{"formula": "Cu2Ge3Se5", "sg": "R-3m, #166", "xc": "PET-MAD-S 1.6 (machine-learned potential)", "V/N [Å^3/atom]": 19.4}
{"formula": "ordered Zn0.2Cd0.8Se", "sg": "I-4, #82", "xc": "DFT (PBEsol)", "hole eff. mass (directional harmonic avg.) [mₑ]": 0.148, "Voigt–Reuss–Hill shear modulus [GPa]": 17.50, "Young's modulus E in the Hill approximation [GPa]": 47.45, "C11 [GPa]": 73.58, "C12 [GPa]": 42.58}
{"formula": "AlGa4N2As3", "sg": "Imm2, #44", "xc": "DFT (PBEsol)", "lowest zone-center optical phonon frequency (negative if imaginary) [1/cm]": 56.09}
{"formula": "zirconium thallium nitride (Zr2TlN)", "sg": "P63/mmc, #194", "xc": "TM", "density of states within about 0.2 eV of the Fermi energy [states/eV per atom]": 0.448}
{"formula": "tungsten platinum sulfide (WPt3S8)", "sg": "C2/m, #12", "xc": "rVV10", "V/N [Å^3/atom]": 19.4}
{"formula": "Tl2PdF3I", "sg": "Amm2", "xc": "DFT (PBEsol)", "V/N [Å^3/atom]": 22.0}
{"formula": "AsOF", "sg": "P21", "xc": "rVV10", "V/N [Å^3/atom]": 16.3}
{"formula": "Ta-Mn-Al compound TaMnAl2", "sg": "P4/mmm, #123", "xc": "PET-OMat-S (machine-learned potential)", "Voigt–Reuss–Hill shear modulus [GPa]": 80.99, "Young's modulus E in the Hill approximation [GPa]": 202.4, "C11 [GPa]": 302.9, "C12 [GPa]": 48.88, "C13 [GPa]": 93.46, "C33 [GPa]": 163.6}
{"formula": "NbGeO4", "sg": "I-4, #82", "xc": "HSE06 hybrid DFT", "V/N [Å^3/atom]": 22.0}
{"formula": "hexagonal HfB2", "xc": "DFT-LDA", "density of states within about 0.2 eV of the Fermi energy [states/eV per atom]": 0.091}
{"formula": "TiNiGe", "sg": "P-62m", "case": "+0.8% biaxial strain in the (10-10) plane", "xc": "PET-MAD-S 1.6 (machine-learned potential)", "strain energy per atom [meV/atom]": 1.454, "average in-plane stress (tensile positive) [GPa]": 2.049}
{"formula": "Nb-Rh compound NbRh", "sg": "Cmmm, #65", "xc": "DFT (PBEsol)", "V/N [Å^3/atom]": 15.4, "observed": "NbRh (P4/mmm): volume 15.38 Å³/atom (diffraction)"}